With Stillinger-Weber (force field), we obtain for Hg$_4$CdSe$_4$Te [Imm2] a lowest Γ-point phonon frequency excluding acoustic modes (imaginary reported as negative) of 35.09 1/cm. Calculations on CdScGaSe2Te2 [C2] with r²SCAN yield a cell volume per atom of 32.1 Å3/atom. Calculations on TiCaK$_2$S$_4$ [P2/m] with r²SCAN (remark: without LO-TO splitting) yield a maximum zone-center phonon frequency (no LO-TO splitting) of 312 1/cm. Calculations on MgCd$_5$S$_4$Se$_2$ [Pmm2] with LDA yield a cell volume per atom of 24.7 Å3/atom. With r²SCAN, we obtain for AgScBa$_2$O$_4$ [P4/mmm] a cell volume per atom of 17.9 Å3/atom. With MN12-SX, we obtain for antimony(III) sulfide (Sb$_2$S$_3$) [R$\bar{3}$m] a theoretical bandgap of 1.00 eV. When Sb2S3 (orthorhombic, Pnma) is measured, the band gap is 1.7 eV (300 K). With RPA@r2SCAN, we obtain for BaAlSn [P-6m2] an E$_{form}$ of -0.57 eV per atom. With r²SCAN, we obtain for LaScCuSi2 [I-4m2] a D(E) averaged from about 0.2 eV below to about 0.2 eV above E$_F$ of 0.495 states/eV per atom, a Drude plasma energy ħω_p averaged over directions of 2.822 eV, a basal-plane Drude plasma energy ħω_p of 2.278 eV, an intraband plasma frequency ω$_p$ (E ∥ c) of 3.676 eV, a ρ$_{0λ}$ averaged over transport directions of 22.42 10⁻¹⁶ Ω m² and a basal-plane ρλ of 32.12 10⁻¹⁶ Ω m². With PET-MAD-S 1.6 (machine-learned potential), we obtain for ZnSn$_2$Cd$_2$Se$_5$ [R3m] (remark: without LO-TO splitting) a maximum zone-center phonon frequency (no LO-TO splitting) of 205 1/cm. With LDA, we obtain for Na$_2$AsPS$_4$ [P1] (uniaxial strain ε = -1% along [001]) a cell volume per atom of 21.0 Å3/atom. Calculations on ZrSn3S7Se [P3m1] with LDA yield an E$_{form}$ of -0.79 eV per atom. Calculations on ZrZnGa2 [P4/mmm] (at 1.5 GPa) with SG4 yield a D(E) averaged from about 0.2 eV below to about 0.2 eV above E$_F$ of 0.234 states/eV per atom and an average Fermi velocity of 9.327 10⁵ m/s. With PBEsol, we obtain for RuNb$_2$ [P$\bar{3}$m1] a cell volume per atom of 16.0 Å3/atom. With r²SCAN, we obtain for Zr3TiS8 [R-3m] (remark: doubtful: it includes the strain energy of another functional's geometry) an E$_{form}$ of -1.72 eV per atom. With r²SCAN, we obtain for Al$_2$GaInN$_4$ [R$\bar{3}$m] (uniaxial strain ε = -1% along [0001]) a theoretical E$_g$^dir of 3.165 eV. With DD-r2SCANH, we obtain for AuPS$_2$ [Pm] (under biaxial strain of +2% in the (100) plane) a theoretical E$_g$^dir of 1.832 eV. With r²SCAN, we obtain for Au3Zn2Al [Cmmm] (at 5 GPa) (remark: without LO-TO splitting) a maximum zone-center phonon frequency (no LO-TO splitting) of 270 1/cm. With revTPSS, we obtain for Cu$_2$PtIr [P4mm] a D(E) averaged from about 0.2 eV below to about 0.2 eV above E$_F$ of 0.964 states/eV per atom and an average Fermi velocity of 3.244 10⁵ m/s. Calculations on LaGeN$_2$F [Cmcm] (uniaxial strain ε = -2.4% along [100]) with r²SCAN (remark: without LO-TO splitting) yield a maximum zone-center phonon frequency (no LO-TO splitting) of 981 1/cm. With r²SCAN, we obtain for Co$_2$Yb [Fd$\bar{3}$m] (under biaxial strain of +2% in the (001) plane) (remark: without LO-TO splitting) a maximum zone-center phonon frequency (no LO-TO splitting) of 261 1/cm. With PBEsol, we obtain for Si2CGe [R3m] an E$_{form}$ of 0.30 eV per atom. Calculations on HfPdSi [P-6m2] with LDA (VWN) yield a D(E) averaged from about 0.4 eV below to about 0.4 eV above E$_F$ of 0.406 states/eV per atom. With LDA, we obtain for Al$_4$Ga$_2$P$_3$As$_3$ [P3m1] a theoretical E$_g$^dir of 1.274 eV. Calculations on Be4Si3CN8 [C2] (-3.6% uniaxial strain along [001]) with EV93 yield a mean electronic dielectric constant ε$_∞$ of 4.432 and a polarization-averaged long-wavelength refractive index of 2.105. With HSE06, we obtain for ZrOSe [P4/nmm] a cell volume per atom of 14.8 Å3/atom. Calculations on Cd3ZnSe4 [P-43m] with AM05 yield a cell volume per atom of 27.0 Å3/atom. With rev-vdW-DF2, we obtain for molybdenum ditelluride (MoTe$_2$) [P$\bar{6}$m2] (under biaxial strain of +2% in the (0001) plane) an E$_{strain}$ of 9.000 meV atom⁻¹ and an avg. in-plane stress (+ = tension) of 2.523 GPa. Calculations on CdNa$_3$F$_6$ [R3] with BEEF-vdW yield a theoretical bandgap of 0.00 eV. With PET-MAD-S 1.6 (machine-learned potential), we obtain for CaSr$_2$ [R$\bar{3}$m] an E$_{form}$ of 0.02 eV per atom. With SCAN, we obtain for scheelite-type calcium molybdate a cell volume per atom of 12.9 Å3/atom. In experiments on it, the volume is 12.98 Å³/atom (diffraction). With r²SCAN, we obtain for BaSrMg4Ag6 [P6/mmm] (+4.5% biaxial strain in the (10-10) plane, other dimensions held) a theoretical bandgap of 0.00 eV. Calculations on Pb$_5$S$_4$Se [I4/mmm] with BEEF-vdW yield a hole effective mass (harmonic mean over directions) of 0.181 m₀.